| crystal | symmetry | system | functional | result | lab value |
|---|---|---|---|---|---|
| GaNb4Se8 | F-43m | compare: mixture | PBEsol | GGA-PBEsol bandgap E_g 0.00 eV | band gap 0.12 eV (cubic lacunar spinel (high-temperature phase), single crystal, four-probe dc resistivity) |
| La3Al5O12 garnet | - | - | AMSET (on r²SCAN's bands) | electron drift mobility in the photodiode 19.9 cm²/Vs; hole mobility in the photodiode 7.9 cm²/Vs | - |